{"formula": "FeAgO4", "sg": "I41/a", "xc": "r2SCAN", "remark": "doubtful", "c [Å]": 11.85}
{"formula": "LiCO2", "sg": "P21/c", "xc": "PBEsol", "c [Å]": 9.843, "interaxial angle β in the conventional cell [°]": 113.6}
{"formula": "Nb2Pt3S6Se4", "sg": "P3m1", "case": "Ta dopant on a Nb site (Ta_Nb) (next to 6 S), substitution level 1/6", "xc": "r²SCAN+rVV10", "remark": "doubtful", "c [Å]": 28.34}
{"formula": "SrTa4O11", "sg": "P6322", "case": "Fe dopant on a Ta site (Fe_Ta) (site 2 of 2), substitution level 1/8", "xc": "HSE06", "c [Å]": 12.21, "average distance from the dopant site to its 6 nearest neighbors [Å]": 1.908, "lattice volume change on a per-atom basis [%]": -2.113}
{"formula": "Cs2PdF4", "sg": "P4/mmm", "case": "Ba dopant on a Cs site (Ba_Cs), substitution level 1/8", "xc": "r2SCAN", "c [Å]": 3.924, "average distance from the dopant site to its 8 nearest neighbors [Å]": 2.716, "lattice volume change on a per-atom basis [%]": -3.473}
{"formula": "permingeatite (Cu3SbSe4)", "case": "Te dopant on a Cu site (Te_Cu) (site 2 of 2), substitution level 1/12", "xc": "r2SCAN", "c [Å]": 11.62, "average distance from the dopant site to its 4 nearest neighbors [Å]": 2.861, "lattice volume change on a per-atom basis [%]": 2.609}
{"formula": "BaCdSbF", "sg": "P4/nmm", "case": "Si dopant on a Sb site (Si_Sb), 25% Si substitution", "xc": "r2SCAN", "remark": "doubtful", "c [Å]": 9.916}
{"formula": "HfZrSSe3", "sg": "P3m1", "case": "Sb substituting for S (next to 3 Zr), 1 in 6", "xc": "r²SCAN+D3(BJ)", "remark": "doubtful", "c [Å]": 24.39}
{"formula": "SnZrBr6", "sg": "R-3", "case": "Se dopant on a Br site (Se_Br), substitution level 1/24", "xc": "r2SCAN", "remark": "doubtful", "c [Å]": 19.01}
{"formula": "Ti5Se4", "sg": "I4/m", "case": "Bi substituting for Ti (7-fold site), 6.67% Bi", "xc": "r2SCAN", "c [Å]": 3.539, "average distance from the dopant site to its 7 nearest neighbors [Å]": 2.899, "lattice volume change on a per-atom basis [%]": 4.146}
{"formula": "D019 Mn3Ga", "sg": "P63/mmc", "case": "Hf substituting for Mn, 1 in 18", "xc": "r2SCAN", "remark": "not the ground state", "c [Å]": 4.321, "average distance from the dopant site to its 12 nearest neighbors [Å]": 2.756, "lattice volume change on a per-atom basis [%]": -4.765}
{"formula": "hafnia", "sg": "Pmn21", "xc": "HSE06", "remark": "doubtful: two programs disagree under PBEsol", "c [Å]": 3.766, "⟨d_NN⟩ [Å]": 2.065}
{"formula": "InAl5P2Sb4", "sg": "Cm", "case": "Ga dopant on an Al site (Ga_Al) (site 2 of 5), 20% Ga substitution", "xc": "HSE06", "remark": "doubtful", "c [Å]": 8.501, "lattice volume change on a per-atom basis [%]": 0.060}
{"formula": "BaMnCO3F2", "sg": "P63/m", "case": "Cl substituting for O, 1 in 18", "xc": "HSE06", "c [Å]": 10.12, "average distance from the impurity site to its closest neighbour [Å]": 2.406, "lattice volume change on a per-atom basis [%]": 7.510}
{"formula": "PdFeCl4", "sg": "I-4", "xc": "r2SCAN", "c [Å]": 6.402}
{"formula": "lithium orthotantalate", "sg": "Pmn21", "xc": "PBEsol", "remark": "doubtful", "c [Å]": 4.805}
{"formula": "LiNbO3-type lithium tantalate", "case": "Zn dopant on a Ta site (Zn_Ta), substitution level 1/8", "xc": "r2SCAN", "remark": "doubtful", "c [Å]": 13.89}
{"formula": "CuAlI4", "sg": "I-4", "case": "In dopant on an Al site (In_Al), substitution level 1/5", "xc": "HSE06", "c [Å]": 11.43, "average distance from the dopant site to its 4 nearest neighbors [Å]": 2.743}
{"formula": "barium iron tantalate", "sg": "P4/mmm", "case": "S dopant on an O site (S_O) (next to 2 Ta), substitution level 1/24", "xc": "PBEsol", "remark": "not the ground state", "c [Å]": 8.342, "average distance from the dopant site to its 2 nearest neighbors [Å]": 2.305, "lattice volume change on a per-atom basis [%]": 3.528}
{"formula": "tin(IV) sulfide", "sg": "R-3m", "case": "Zr dopant on a Sn site (Zr_Sn) (site 1 of 2), substitution level 1/12", "xc": "r²SCAN+D3(BJ)", "remark": "doubtful", "c [Å]": 53.57}
{"formula": "sulphur", "sg": "P32", "case": "substitutional Pt (Pt_S) (site 1 of 2), substitution level 1/27", "xc": "r²SCAN+D3(BJ)", "c [Å]": 4.344, "average distance from the dopant site to its 2 nearest neighbors [Å]": 2.311, "lattice volume change on a per-atom basis [%]": -2.448}
{"formula": "tetragonal BTO", "case": "Rb dopant on a Ba site (Rb_Ba), substitution level 1/8", "xc": "r2SCAN", "remark": "doubtful: two programs disagree under PBEsol", "c [Å]": 4.164}
{"formula": "AuCuF6", "sg": "R-3", "xc": "r2SCAN", "remark": "doubtful: two programs disagree under PBEsol", "c [Å]": 13.77}
{"formula": "Pb4Sn2S3Se3", "sg": "Pmm2", "case": "Ga substituting for Sn (next to 4 S and 2 Se), 1 in 4", "xc": "r2SCAN", "remark": "doubtful", "c [Å]": 12.74}
{"formula": "chalcopyrite copper gallium telluride", "case": "Sn dopant on a Cu site (Sn_Cu), substitution level 1/8", "xc": "r2SCAN", "c [Å]": 12.30, "average distance from the dopant site to its 4 nearest neighbors [Å]": 3.016, "lattice volume change on a per-atom basis [%]": 3.492}
{"formula": "In6AsSb5", "sg": "P4mm", "case": "Pb dopant on an In site (Pb_In) (next to 2 In and 8 Sb), substitution level 1/12", "xc": "r2SCAN", "c [Å]": 10.57, "lattice volume change on a per-atom basis [%]": 0.394}
{"formula": "silicon dioxide", "sg": "Pnnm", "case": "Ge dopant on a Si site (Ge_Si), substitution level 1/16", "xc": "HSE06", "remark": "doubtful: two programs disagree under PBEsol", "c [Å]": 8.668, "average distance from the dopant site to its 4 nearest neighbors [Å]": 1.726}
{"formula": "MgPb3Se2Te2", "sg": "R3m", "case": "Sb dopant on a Se site (Sb_Se) (next to 3 Mg and 3 Pb), substitution level 1/8", "xc": "r2SCAN", "remark": "doubtful", "c [Å]": 43.32}
{"formula": "K2CdTiO4", "sg": "I-4", "case": "Hf substituting for Ti, 1 in 4", "xc": "r2SCAN", "remark": "doubtful: two programs disagree under PBEsol", "c [Å]": 8.092}
{"formula": "KH4F5", "sg": "I41/a", "case": "Cs dopant on a K site (Cs_K), substitution level 1/4", "xc": "HSE06", "remark": "doubtful: two programs disagree under PBEsol", "c [Å]": 13.60}
{"formula": "SnGeSe3", "sg": "P-31m", "xc": "r²SCAN+rVV10", "remark": "doubtful: two programs disagree under rev-vdW-DF2", "c [Å]": 6.740}
{"formula": "BaCu2O2", "sg": "I41/amd", "xc": "r2SCAN", "remark": "doubtful: two programs disagree under PBEsol", "c [Å]": 10.06, "measured": "a = 5.722, c = 10.064 Å (diffraction)"}